First-principles data

Task: estimate the hybrid DFT (HSE06) result for ZrLi2TeO6 (space group R3).
Answer: calculated least direct gap 5.34 eV, calculated band gap with spin-orbit coupling 4.99 eV, density 5.12 g/cm³ and energy above competing phases 1 meV/atom
Measurements on it find a band gap of 4.08 eV.

Task: estimate the DFT (r2SCAN) result for GaCrCo2 Heusler alloy.
Answer: density 8.71 g/cm³, energy above competing phases 35 meV/atom, cohesive energy 4.00 eV/atom and states at Fermi level 0.50 per eV per atom

Q: What does r2SCAN+rVV10 give for In4GeSb2Te (space group I-42m)?
A: The density is 5.60 g/cm³, the energy above competing phases is 6 meV/atom and the cohesive energy is 3.05 eV/atom.

Q: What does DFT (r2SCAN) give for ZnMoO4 (space group P2/c)?
A: The calculated least direct gap is 2.54 eV.
Experimentally, ZnMoO4 (P2/c) has a band gap of 3.22 eV (wolframite).

Q: What does AMSET without the carriers' screening of phonons (r2SCAN's bands fitted to HSE06's, with spin-orbit coupling) give for Bi2TeS2 (space group R-3m)?
A: The share of polar phonons in the pure crystal's scattering of electrons at 300 K is 98 %, the ratio of the best axis's peak power factor with electrons at 300 K by AMSET to the worst axis's at that doping is 9.4, the peak power factor with electrons at 300 K by AMSET along the best axis is 5.3 μW/(cm K²), the conductivity with 10¹⁹ electrons per cm³ at 300 K by AMSET is 340 S/cm and the mobility with 10¹⁹ electrons per cm³ at 300 K by AMSET is 212 cm²/(V s).

Q: What does DFT (r2SCAN) give for tin(IV) sulfide (space group Fd-3m)?
A: The lattice thermal conductivity along a at 300 K by the Boltzmann equation in r2SCAN is 6.53 W/(m K), the lattice thermal conductivity along b at 300 K by the Boltzmann equation in r2SCAN is 6.53 W/(m K), the lattice thermal conductivity along c at 300 K by the Boltzmann equation in r2SCAN is 6.53 W/(m K), the free path beyond which half of the heat is carried at 300 K by the Boltzmann equation in r2SCAN is 108.2 nm, the mean lattice thermal conductivity with one isotope of each element at 300 K by the Boltzmann equation in r2SCAN is 6.66 W/(m K) and the share of the heat-carrying phonons' scattering that is by four-phonon collisions at 300 K by the Boltzmann equation in r2SCAN is 3.5 %.
When SnS2 (P-3m1) is measured, the thermal conductivity is 3.45 W/(m K) (nanostructure, 16 nm, in the basal plane, 295 K, microfabricated thermoelectric measurement platform).

Task: estimate the r2SCAN+rVV10 result for GaSiTe (space group R-3m).
Answer: density 4.69 g/cm³, energy above competing phases 25 meV/atom and cohesive energy 3.70 eV/atom

Q: What does DFT (r2SCAN) give for magnesium metaborate (space group C2/c)?
A: The density is 3.33 g/cm³, the energy above competing phases is 34 meV/atom and the cohesive energy is 6.36 eV/atom.

Q: What does AMSET without the carriers' screening of phonons (r2SCAN's bands fitted to HSE06's, with spin-orbit coupling) give for CsLa2CuSe4 (space group Cmcm)?
A: The share of polar phonons in the pure crystal's scattering of electrons at 600 K is 98 %, the ratio of the best axis's peak power factor with electrons at 600 K by AMSET to the worst axis's at that doping is 80.8, the peak power factor with electrons at 600 K by AMSET along the best axis is 7.8 μW/(cm K²), the conductivity with 10¹⁹ electrons per cm³ at 600 K by AMSET is 11 S/cm and the mobility with 10¹⁹ electrons per cm³ at 600 K by AMSET is 7 cm²/(V s).

Task: estimate the r2SCAN+rVV10 result for Ag4Hg3Sn2Se9 (space group P1).
Answer: shear modulus 10 GPa and Young's modulus 27 GPa

Q: What does r2SCAN+DMFT at 600 K with J = 0.6 eV and a fixed double counting, paramagnetic, with an assumed rate for phonons give for Mn3Hf2Ge (space group P63/mmc) (j: 0.6, double counting: fixed, bands: r2scan, kelvin: 600)?
A: The paramagnet's resistivity at 600 K by DMFT is 105 μΩ cm.

Q: What does hybrid DFT (HSE06) give for Zn3Se2S (space group Cc)?
A: The formation energy is -0.90 eV/atom.

Q: What does DFT (r2SCAN) give for Sc5MoN6 (space group P-1)?
A: The formation energy is -1.91 eV/atom.

Q: What does hybrid DFT (HSE06) give for Ba2Sr3CaMg2Si4O16 (space group P3m1)?
A: The calculated band gap is 6.64 eV.

Task: estimate the DFT (r2SCAN) result for Pd3MgY2 (space group P4/mmm).
Answer: volume 19.6 Å³/atom

Task: estimate the DFT (r2SCAN) result for La3As2Se (space group Immm).
Answer: bulk modulus 71 GPa

Q: What does hybrid DFT (HSE06) give for InZnAgSe3 (space group C2221)?
A: The calculated band gap is 1.25 eV.

Q: What does r2SCAN+rVV10 give for InRhSc2 (space group Fm-3m)?
A: The bulk modulus is 111 GPa.

Q: What does DFT (r2SCAN) give for Cd6Mg5(101) surface (space group Cmmm)?
A: The work function is 3.86 eV.

Task: estimate the r2SCAN+U+rVV10 result for ilmenite-type sodium manganese trichloride(0001) surface.
Answer: ionization energy 7.58 eV

Q: What does hybrid DFT (HSE06) give for silinaite (NaLiSi2O5·2H2O)?
A: The calculated band gap is 6.89 eV.

Q: What does r2SCAN, with independent particles give for MnCo2Al4 (space group R-3m)?
A: The film's extinction coefficient k at 193 nm is 2.51 and the film's refractive index n at 193 nm is 1.67.

Task: estimate the HSE06, without spin-orbit coupling result for Zn3CrO6 (space group P-1).
Answer: calculated band gap in the photodiode 2.37 eV

Q: What does DFT (PBEsol) give for Mn3Tl2Te6 (space group C2/m)?
A: The mean spin polarisation of a current that phonons alone scatter is 59 %, the largest spin polarisation along any direction of a current that phonons alone scatter is 75 %, the size of the mean spin polarisation of a current that phonons alone scatter is 59 % and the phonon-limited resistivity at 300 K along the best direction is 86.81 μΩ cm.

Task: estimate the r2SCAN+D4 result for Bi4GeS4 (space group P-3m1).
Answer: volume 27.1 Å³/atom

Task: estimate the DFT (r2SCAN) result for AlMn6Si(10-2) surface (space group C2/m).
Answer: surface energy 1.83 J/m2

Task: estimate the DFT (r2SCAN) result for ZrGdB4(11-24) surface (space group P6/mmm).
Answer: surface energy 2.49 J/m2

Q: What does DFT (r2SCAN) give for the (101) surface of Ta5Ge3 (space group I4/mcm)?
A: The surface energy is 1.91 J/m2.

Q: What does r2SCAN+rVV10 give for InSiSb (space group Imm2)?
A: The bulk modulus is 56 GPa.

Task: estimate the the Boltzmann equation for a metal (r2SCAN, scaled by Ziman's formula, with PBEsol's spin-orbit correction) result for Nb2HfC2 (space group Immm).
Answer: phonon-limited resistivity at 77 K by Ziman's formula in r2SCAN, with any correction for spin-orbit coupling 1.95 μΩ cm

Q: What does perturbation theory (r2SCAN) give for 3R-molybdenum ditelluride (temperature: 900, bands: hse06, carriers: holes, doping: 19)?
A: The electronic permittivity, as AMSET was given it is 15.5.

Q: What does hybrid DFT (HSE06) give for AgBaSeF (space group P4/nmm)?
A: The calculated least direct gap is 2.34 eV.